Formula; Space group; System; Method; Remark; Result; measured
Zn2CdMgO4; No. 6; +1% (010) biaxial strain; DFT-PBEsol; -; "strain energy per atom 1.260 meV/atom; ⟨σ∥⟩ (tension positive) 1.702 GPa"; -
C4H6; No. 12; -; AFQMC; -; crystal binding energy relative to isolated atoms 4.384 eV/atom; -
In4SbAs3Sn4S4; R3m; -; MS0; -; DOS within ~0.4 eV of EF 0.125 states/eV per atom; -
CdCaPH; No. 186; -; AK13; -; computed bandgap energy 2.45 eV; -
L10 FePt; -; -; MACE-MPA-0 (machine-learned potential); not the ground state; enthalpy of formation -0.23 eV/atom; formation enthalpy -0.238 eV per atom (give or take 0.02)
C4H4TlI3N2; No. 2; at a pressure of 2 GPa; r²SCAN+D3(BJ); doubtful; conduction-band effective mass 1.12 m0; -
BiAlO3; R-3c; -; WC; -; "C11 296.9 GPa; C12 176.6 GPa; C13 95.15 GPa; C33 371.6 GPa; C44 59.03 GPa"; -
SnCdTe2; No. 123; -; DFT (LDA); -; "DOS within ~0.2 eV of EF 0.243 states/eV per atom; mean Fermi velocity ⟨vF⟩ 6.382 10⁵ m/s"; -
AsAl4B3N8; No. 156; -; GW (G0W0 from r²SCAN); -; computed smallest direct gap 2.510 eV; -
HgZn2CdTe4; No. 82; -; DFT-PBEsol; -; hole effective mass (harmonic mean over directions) 0.106 m0; -
CeRuCo; Imma; -; DFT (LDA); -; "DOS within ~0.2 eV of EF 1.511 states/eV per atom; spin polarization near the Fermi level -26.93 %; largest single-site spin moment (m_max) 0.554 Bohr magnetons"; -
PdCoSrO6; No. 162; uniaxially strained by -2% along [0001]; DFT-PBEsol; doubtful: a missing or small moment may come from starting with too little spin, or none; net magnetization 0.22 μB per atom; -
A15 AlV3; -; -; DFT-HSE06; -; DOS within ~0.2 eV of EF 1.276 states/eV per atom; -
Cu4Ag2PdIn3Sn2; Pm; +3% uniaxial strain along [001], other dimensions held; HSE12s; -; computed bandgap energy 0.00 eV; -
ordered Sr0.25Ca0.75Po; No. 221; +1.5% (110) biaxial strain; mBJ+SOC; -; computed bandgap energy 1.22 eV; -
MnCrVGe; No. 216; -; DFT-r2SCAN; doubtful; enthalpy of formation -0.16 eV/atom; -
C6H4N2O4; P21/c; at 3 GPa; HSE06+D3; -; average volume per atom 9.1 Å3/atom; C6H4N2O4 (P21/c) at ambient pressure: volume 10.37 Å³/atom (90 K, diffraction)
Rb2Ge2Se5; No. 14; -; DFT-PBEsol; -; average volume per atom 34.1 Å3/atom; -
Pd3Ba2O5; No. 65; at a pressure of 5 GPa; DFT-PBEsol; -; DOS within ~0.2 eV of EF 0.575 states/eV per atom; -
Al2YLa3O9; No. 156; -; DFT-HSE06; -; computed bandgap energy 3.66 eV; -
BeP2; P21/c; +1% biaxial strain in the (010) plane, other dimensions held; DSH; -; computed smallest direct gap 1.919 eV; -
CoCa2PO6; No. 225; -; MACE-MPA-0 (machine-learned potential); -; "longitudinal sound velocity vl (polycrystalline) 7.440 km s⁻¹; speed of sound (shear waves, polycrystal) 3.945 km s⁻¹; Debye temperature (elastic) 601.5 K"; -
Cu2In2Te3S; C2; +2.4% uniaxial strain along [001]; PBEsol+D3(BJ); doubtful: the gap is so narrow that the bands may be crossed or inverted; computed bandgap energy 0.07 eV; -
ZrAs2O6F2; No. 164; -; rev-vdW-DF2; -; enthalpy of formation -2.10 eV/atom; -
VZnGa2; I-4m2; +2.4% uniaxial strain along [001], other dimensions held; DFT-PBEsol; -; "DOS within ~0.2 eV of EF 0.472 states/eV per atom; mean Fermi velocity ⟨vF⟩ 3.793 10⁵ m/s; strain energy per atom 5.415 meV/atom; uniaxial normal stress (compression negative) 5.116 GPa"; -
Al3Sc5; No. 123; -; MACE-MPA-0 (machine-learned potential); -; "C44 65.97 GPa; polycrystalline Poisson's ratio ν (Hill average) 0.247; longitudinal sound velocity vl (polycrystalline) 6.269 km s⁻¹; speed of sound (shear waves, polycrystal) 3.636 km s⁻¹; Debye temperature (elastic) 435.7 K"; -
HfTiGe2O8; I-4; +1.6% biaxial strain in the (001) plane, other dimensions held; WC; -; computed smallest direct gap 2.499 eV; -
C6Br6; No. 14; -; r²SCAN+D3(BJ)-ATM; -; hole effective mass (harmonic mean over directions) 1.373 m0; -
CdTi2; No. 194; -; MS1; -; "DOS within ~0.2 eV of EF 0.538 states/eV per atom; spin polarization near the Fermi level 26.50 %; largest single-site spin moment (m_max) 1.141 Bohr magnetons"; -
ZrS2; R-3m; -; r²SCAN+D3(BJ); -; "density ρ 3.702 g/cm^3; average nearest-neighbor distance ⟨dNN⟩ 2.563 Å; lattice constant a 3.674 Å; lattice parameter c 17.88 Å; average distance from the S site to its 3 nearest neighbors 2.563 Å"; ZrS2 (hexagonal, P-3m1): density 3.87 g/cm³
Pb6AgBa; No. 123; -; WC; -; DOS within ~0.2 eV of EF 0.400 states/eV per atom; -
ordered ZnS0.5Se0.5; No. 8; uniaxially strained by -1% along [100]; DFT-r2SCAN; -; "hole effective mass (harmonic mean over directions) 0.399 m0; strain energy per atom 0.642 meV/atom; uniaxial normal stress (compression negative) -0.904 GPa"; -